Crystal; Space group; System; Method; Remark; Result; observed
PbSe; -; two-dimensional (2D) nanosheet; DFT (PBE); -; electron affinity 3.2 eV; -
As2ClCo2P; P21; +2.4% [001]/[010] shear strain; DFT (PBEsol); -; theoretical band gap 0.0 eV; -
O8TiV3; Cm; (001)-plane biaxial strain: -3.6%, cell clamped out of plane; DFT (r2SCAN); -; net magnetic moment 0.2 μB per atom; -
Ag4GeSb4Si; Amm2; -; PET-OMAD-S (machine-learned potential); -; formation energy 0.3 eV per atom; -
Fe2SSe; P-6m2; under 4 GPa pressure; DFT (PBEsol); -; "lattice constant a 3.349 Å; lattice constant c 5.145 Å; density 7.401 g/cm³; mean distance to the nearest neighbour 2.296 Å"; -
GeO8Si2Sn; Cmm2; -; WC; -; volume 9 Å³ per atom; -
WC-type NNb; -; -; DFT-LDA; -; volume 11 Å³ per atom; volume = 10.44 Å³/atom (diffraction)
Al4Ga2N3Sb3; P3m1; under 1 GPa pressure; DFT-LDA; -; density of states within about 0.4 eV of the Fermi level 0.289 states/eV per atom; -
Co4Fe5Ni; Cmmm; biaxially strained by +2.4% in the (001) plane; RPBE; -; "density of states within about 0.2 eV of the Fermi level 0.885 states/eV per atom; spin polarisation near the Fermi level -70.39 %; largest spin moment on one atom 2.787 μB"; -
CdSe; Fm-3m; +3.6% uniaxial strain along [111], other dimensions held; SCAN; -; "energy relative to the unstrained cell 9.568 meV/atom; uniaxial stress, positive in tension 3.963 GPa"; -
antifluorite Na2O; -; [111] axis strained uniaxially by -1.2%; DFT (PBE); -; "energy relative to the unstrained cell 0.452 meV/atom; uniaxial stress, positive in tension -0.765 GPa"; -
InRb2ScSe4; I-42m; -; AM05; -; lowest optical phonon at the zone centre (negative if imaginary) 49.74 cm⁻¹; -
ZrTe2; -; sheet; DFT (PBE); -; work function 4.9 eV; -
cubic BaCl2; -; -; RPBE+D3; doubtful: it includes the strain energy of another functional's geometry; energy relative to the Pnma structure -9.37 meV/atom; -
Ti3VO8; C2/m; -; PW91; -; largest spin moment on one atom 0.764 μB; -
HfO4Zr; P-4m2; biaxially strained by +2.4% in the (001) plane; MACE-MPA-0 (machine-learned potential); -; "energy relative to the unstrained cell 21.60 meV/atom; mean in-plane stress, positive in tension 12.11 GPa"; -
Al3As2In2P3; R3m; biaxially strained by +0.8% in the (0001) plane; DFT (PBEsol); -; "lattice constant a 4.077 Å; lattice constant c 49.21 Å; density 3.891 g/cm³; mean distance to the nearest neighbour 2.417 Å; shortest distance from As to its first shell of neighbours 2.479 Å; longest distance from As to its first shell of neighbours 2.631 Å"; -
Cu3O4Ti; P2/m; under 4.5 GPa pressure; DFT (r2SCAN); -; theoretical band gap 0.4 eV; Cu3O4Ti (phase not stated) at ambient pressure: optical gap = 2.15 eV ((Ahν)^1/2 plot, UV-Vis DRS Tauc plot)
NbP4Ta; Cm; -; LAK; -; theoretical band gap 0.0 eV; -
S3SeSn2; Imm2; -; GLLB-SC; doubtful; hole mass (harmonic mean over directions) 0.638 m_e; -
CuZnF4; Cmmm; -; SevenNet-0 (machine-learned potential); -; volume 12 Å³ per atom; -
Sr; C2/m; -; DFT (r2SCAN); -; volume 57 Å³ per atom; Sr (Fm-3m): volume = 56.32 Å³/atom (diffraction)
VOF3; Pnc2; +1.5% biaxial strain in the (100) plane; DFT (PBEsol); -; theoretical smallest direct gap 2.176 eV; -
Ga4P3As; Amm2; +2.25% uniaxial strain along [100]; DFT (r2SCAN); -; volume 21 Å³ per atom; -
LiCuNiF4; Imma; -; DFT (r2SCAN); -; largest spin moment on one atom 1.750 μB; -
HfSe2; Pa-3; -; PBE+D3(BJ); -; volume 23 Å³ per atom; -
h-BN; P63/mmc; +1.12% shear strain between [11-20] and [1-100]; rev-vdW-DF2; -; mean electron effective mass 0.53 electron masses; -
AsLi5; R32; -; PET-MAD-S 1.6 (machine-learned potential); without LO-TO splitting; highest zone-center phonon frequency 415 cm⁻¹; -
Sr2HfTiO6; P4/mmm; +1% uniaxial strain along [100]; DFT (PBEsol); -; volume 13 Å³ per atom; -
Ge4S5Se3; -; two-dimensional (2D) nanosheet, lattice fixed to that of Sn4S5Se3; DFT-LDA; doubtful; electron affinity 6.2 eV; -
BeSSe2Zn2; P3m1; -; r2SCAN+D3(BJ); -; mean electron effective mass 0.18 electron masses; -
O4SiTi; Cmmm; biaxially strained by -0.75% in the (010) plane; DFT (PBEsol); -; lowest optical phonon at the zone centre (negative if imaginary) 137.0 cm⁻¹; -